Computed values

Compound  Space group  Theory  Cell volume per atom [Å³ per atom]  measured
C15H11NO2S  #2  r2SCAN+rVV10  10.0  -
Mn2Fe5  #2  r2SCAN meta-GGA  12.4  -
Eu3Pd2  #148  r2SCAN meta-GGA  27.6  volume = 28.34 Å³/atom (diffraction)
SrYPt2As2  #194  r2SCAN meta-GGA  22.0  -